DFT results

With DFT-PBEsol, we obtain for a (110)-oriented film of PdNi₄ (parent-cubic {210} orientation, thickness of about 8 Å, with replacement of the outermost nickel by cobalt) a density of states within about 0.2 eV of the Fermi level of 1.672 states/eV per atom, a spin polarisation near the Fermi level of -76.15 % and a largest spin moment on one atom of 2.071 μB. With DFT-r2SCAN, we obtain for an ultrathin sheet of TaCoTe₅ (Cmcm) (1L) a density of states within about 0.2 eV of the Fermi level of 0.482 states/eV per atom. Calculations on a (110) slab of TiTcCoSn (F-43m) (t_film = 6.5 Å) with DFT-PBEsol yield a density of states within about 0.2 eV of the Fermi level of 1.011 states/eV per atom. Calculations on a (010) slab of TaMn₂Co₃ (Cmmm) (t_film = 12.3 Å) with DFT-PBEsol yield a density of states within about 0.2 eV of the Fermi level of 0.696 states/eV per atom, a spin polarisation near the Fermi level of 15.48 % and a largest spin moment on one atom of 3.476 μB. With DFT-PBEsol, we obtain for a (100) film of Ta2WMn (about 9 Å thick ({110} on the underlying cubic axes), with Cu for the outermost Mn) a density of states within about 0.2 eV of the Fermi level of 0.820 states/eV per atom. Calculations on SrAuAs (P-6m2) with MS-B86bl yield a density of states within about 0.2 eV of the Fermi level of 0.231 states/eV per atom and a mean Fermi velocity of 3.735 10⁵ m/s. With TASK, we obtain for the (110) surface of PdCuZnAl (P4mm) (6.4 Å film) (remark: doubtful) a density of states within about 0.2 eV of the Fermi level of 0.351 states/eV per atom. Calculations on a (010) slab of Mn₂Co₃Si (Cmmm) (t_film = 17.9 Å) with DFT-PBEsol yield a density of states within about 0.2 eV of the Fermi level of 0.622 states/eV per atom, a spin polarisation near the Fermi level of 60.18 % and a largest spin moment on one atom of 3.443 μB. Calculations on a (11-20) slab of Co₃Ni (R-3m) (t_film = 4.9 Å) with DFT-PBEsol yield a density of states within about 0.2 eV of the Fermi level of 1.169 states/eV per atom, a spin polarisation near the Fermi level of -72.07 % and a largest spin moment on one atom of 1.888 μB. With vdW-DF-C09, we obtain for a (10-10)-oriented film of Ag₅Al (approximately 9 Å in thickness, {11-20}-oriented in the parent hexagonal frame, lithium in place of the outermost silver) (remark: doubtful) a density of states within about 0.2 eV of the Fermi level of 0.356 states/eV per atom. With DFT-PBEsol, we obtain for a (100) slab of KAgInCl₆ (C2) (t_film = 10.4 Å) a density of states within about 0.2 eV of the Fermi level of 0.556 states/eV per atom. Calculations on Pt₃Au₂Cu₄ (C2/m) with DFT-PBEsol yield a density of states within about 0.2 eV of the Fermi level of 0.422 states/eV per atom, a shear modulus (Hill average) of 57.91 GPa, a Young's modulus (Hill average) of 158.9 GPa, a Poisson's ratio (Hill average) of 0.372, a longitudinal speed of sound in a polycrystal of 4.172 km/s and a transverse speed of sound in a polycrystal of 1.882 km/s. Calculations on NdTiGe (P4/nmm) with DFT-r2SCAN yield a density of states within about 0.2 eV of the Fermi level of 1.026 states/eV per atom, a spin polarisation near the Fermi level of 20.63 % and a largest spin moment on one atom of 3.428 μB. Experimentally, it has an ordered moment of 2.6 μB (for Nd, 2 K, neutron powder diffraction). Calculations on a (010) slab of Ir₃B₂ (Fdd2) (t_film = 12.0 Å) with BEEF-vdW yield a density of states within about 0.2 eV of the Fermi level of 0.614 states/eV per atom. Calculations on the (100) surface of Ca6ZnAl (I4/mmm) (5.3 Å film) with DFT-r2SCAN (remark: doubtful) yield a density of states within about 0.2 eV of the Fermi level of 0.821 states/eV per atom. With rev-vdW-DF2, we obtain for a (100) slab of Pd₆ZnSi (I4/mmm) (t_film = 6.1 Å) (remark: doubtful) a density of states within about 0.2 eV of the Fermi level of 0.786 states/eV per atom. With HISS, we obtain for L12 DyAl₃ a density of states within about 0.2 eV of the Fermi level of 0.841 states/eV per atom, a spin polarisation near the Fermi level of -69.99 % and a largest spin moment on one atom of 4.396 μB. Calculations on a (100) slab of Pd₃In₂As (Cmc2₁) (t_film = 5.8 Å) with DFT-HSE06 (remark: doubtful: the cells may differ in a second way, such as a distortion that only some of them made, so their differences needn't come from the stated change) yield a density of states within about 0.2 eV of the Fermi level of 0.362 states/eV per atom. Calculations on the (10-10) surface of Hf6GaP2 (P-62m) (6.2 Å film) with DFT-r2SCAN yield a density of states within about 0.2 eV of the Fermi level of 1.235 states/eV per atom. With DFT-HSE06, we obtain for the (11-20) surface of Ti4SnBiN2 (P-6m2) (8.0 Å film) a density of states within about 0.2 eV of the Fermi level of 0.398 states/eV per atom. With DFT-r2SCAN, we obtain for the (110) surface of MgZrZn2 (Fm-3m) (16.1 Å film) a density of states within about 0.2 eV of the Fermi level of 0.400 states/eV per atom. Calculations on a (010)-oriented film of NiCu₂Al₂ (thickness ≈ 7 Å, indexed as {001} in the underlying tetragonal cell, Sn substituted for the outermost Al) with DFT-HSE06 (remark: doubtful) yield a density of states within about 0.2 eV of the Fermi level of 0.319 states/eV per atom. With WC, we obtain for a (001) slab of SrLaAu₃ (Cmcm) (t_film = 6.9 Å) a density of states within about 0.2 eV of the Fermi level of 0.775 states/eV per atom. With r²SCAN+D3(BJ), we obtain for HfTe2 (R-3m) a density of states within about 0.2 eV of the Fermi level of 0.168 states/eV per atom and a mean Fermi velocity of 4.038 10⁵ m/s.